DFT-PBE run on uranium gold silicide (UAuSi) [P63/mmc] finished: mass density = 12.30 g cm⁻³, E_coh = 4.87 eV per atom, N(E_F) = 1.86 per eV per atom
G0W0 from HSE06 run on half-Heusler PtYSb, start: HSE06 finished: lowest direct HSE06+G0W0 bandgap = 0.71 eV, smallest vertical gap relative to the band gap E_g, both from HSE06-based G₀W₀ = 0.00 eV; vs experiment: band gap 0.16 eV (high-temperature resistivity)
DFT-r2SCAN run on barium bismuth arsenide (Ba3BiAs) [Pnma] finished: volume = 45.5 A^3/atom
r2SCANh run on barium hafnium tin oxide (Ba3Hf2SnO9) [P-3m1] finished: ΔH_f = -3.29 eV per atom
DFT-r2SCAN run on Ba2FeN3 [Cmce] (remark: the magnetic order is undecided) finished: magnetic moment per atom = 0.50 μB per atom
DFT-PBE run on magnesium iron tungsten oxide (Mg2FeWO6) [R3] finished: maximum local magnetic moment = 3.38 μB, J_s = 0.00 T, energy gain of the FM state over the most stable alternative spin configuration = -6 meV per magnetic atom
r2SCAN+U run on Fe2PbKO3F3 [Pmc21] finished: mass density = 5.99 g cm⁻³, energy above the lowest-energy combination of other phases = 34 meV per atom
DFT-r2SCAN run on TiLa2N3H [Immm] finished: compression modulus = 159 GPa